{"compound": "Mg2PbSnTe4", "space_group": "Pmm2", "method": "DFT (PBEsol)", "computed minimum direct energy gap [eV]": 0.924}
{"compound": "aurous iodide", "space_group": "Cmme", "method": "HSE06+D3(BJ)", "computed minimum direct energy gap [eV]": 2.652}
{"compound": "cubic zinc monoselenide", "system": "+3% uniaxial strain along [110]", "experimental value": "unstrained ZnSe (F-43m): band gap 2.8 eV (0 K)", "method": "HSEsol", "computed minimum direct energy gap [eV]": 2.145}
{"compound": "ScSbO4", "space_group": "C2/m", "method": "HSE06 hybrid DFT", "computed minimum direct energy gap [eV]": 5.263}
{"compound": "In4P2AsSb", "space_group": "P3m1", "system": "-3% biaxial strain in the (0001) plane, other dimensions held", "method": "r2SCANh+SOC", "computed minimum direct energy gap [eV]": 0.286, "E_strain [meV per atom]": 24.68, "mean in-plane normal stress in the tension-positive convention [GPa]": -4.936}
{"compound": "BeHg2ZnTe4", "space_group": "R3m", "system": "-1.2% biaxial strain in the (10-10) plane", "method": "GW (G0W0@r2SCAN)", "computed minimum direct energy gap [eV]": 0.877}
{"compound": "InGaS2Se", "space_group": "Cmc21", "system": "-2.25% uniaxial strain along [010]", "method": "HSE06+D3(BJ)", "computed minimum direct energy gap [eV]": 2.497, "E_strain [meV per atom]": 1.686, "longitudinal stress in uniaxial tension (+) or compression (−) [GPa]": -1.125}
{"compound": "Cd3Hg2Se5", "space_group": "R3m", "system": "+1% biaxial strain in the (10-10) plane", "method": "HSE06 hybrid DFT", "computed minimum direct energy gap [eV]": 0.609}
{"compound": "3R-molybdenum(IV) telluride", "system": "at 6 GPa", "experimental value": "MoTe2 (P63/mmc) at ambient pressure: smallest direct gap 1.06 eV (spectroscopic ellipsometry)", "method": "HSE06 hybrid DFT", "computed minimum direct energy gap [eV]": 1.651}
{"compound": "tetragonal yttrium oxide fluoride", "experimental value": "YOF (R-3m): band gap 7.2 eV (powder)", "method": "HSE06 hybrid DFT", "computed minimum direct energy gap [eV]": 6.954}
{"compound": "Pb6CdSe7", "space_group": "I4/mmm", "method": "PBE0+SOC", "computed minimum direct energy gap [eV]": 1.040}
{"compound": "Sr2SCl2", "space_group": "P-3m1", "method": "r2SCAN+rVV10", "computed minimum direct energy gap [eV]": 4.385}
{"compound": "magnesium dioxide", "space_group": "Pa-3", "system": "-3% uniaxial strain along [001]", "experimental value": "MgO2 (Pa-3): optical gap 4.41 eV (nanostructure, UV-Vis absorption)", "method": "AM05", "computed minimum direct energy gap [eV]": 4.034}
{"compound": "Al4AsSb3", "space_group": "I-42m", "method": "DFT (PBEsol)", "computed minimum direct energy gap [eV]": 0.993}
{"compound": "InAlBSb3", "space_group": "Pmn2_1", "method": "SCAN", "computed minimum direct energy gap [eV]": 0.157}
{"compound": "GaAl2Sb3", "space_group": "P3m1", "system": "at 6 GPa", "method": "HSE06 hybrid DFT", "computed minimum direct energy gap [eV]": 1.614}
{"compound": "delafossite CuAlO2", "space_group": "R-3m", "system": "-3% biaxial strain in the (11-20) plane, other dimensions held", "method": "DD-RSH-CAM", "computed minimum direct energy gap [eV]": 5.001}
{"compound": "discandium trisulfide", "space_group": "R-3", "experimental value": "Sc2S3 (Fddd): band gap 2.78 eV", "method": "r2SCAN+D3(BJ)", "computed minimum direct energy gap [eV]": 2.081}
{"compound": "GaAl4N2P3", "space_group": "I-4m2", "system": "-0.8% biaxial strain in the (001) plane", "method": "HSE06 hybrid DFT", "computed minimum direct energy gap [eV]": 0.486, "E_strain [meV per atom]": 1.098, "mean in-plane normal stress in the tension-positive convention [GPa]": -1.413}
{"compound": "beryllium monosulfide", "space_group": "P4_2/mnm", "system": "+4.5% biaxial strain in the (001) plane", "method": "B3PW91", "computed minimum direct energy gap [eV]": 5.618}
{"compound": "scandium sesquiselenide", "space_group": "Immm", "system": "+1% uniaxial strain along [010], other dimensions held", "experimental value": "unstrained Sc2Se3 (Fddd): band gap 2.13 eV", "method": "HSE06 hybrid DFT", "computed minimum direct energy gap [eV]": 2.220}
{"compound": "YTaN2O", "space_group": "Pmc2_1", "experimental value": "YTaN2O (alloy, Pnma): band gap 2.1 eV (diffuse reflectance)", "method": "HISS+SOC", "computed minimum direct energy gap [eV]": 3.569}
{"compound": "rhombohedral perovskite lanthanum aluminium oxide", "experimental value": "band gap 5.6 eV (perovskite)", "method": "rSCAN", "computed minimum direct energy gap [eV]": 4.440}
{"compound": "In5Sb3As2", "space_group": "C2", "experimental value": "InAs0.4Sb0.6 (alloy, F-43m): optical gap 0.1 eV (298 K, approximate composition of gap minimum; may be raised by Moss-Burstein shift, optical absorption)", "method": "HISS", "computed minimum direct energy gap [eV]": 0.662, "m_h* (harmonic average over directions) [m0]": 0.095}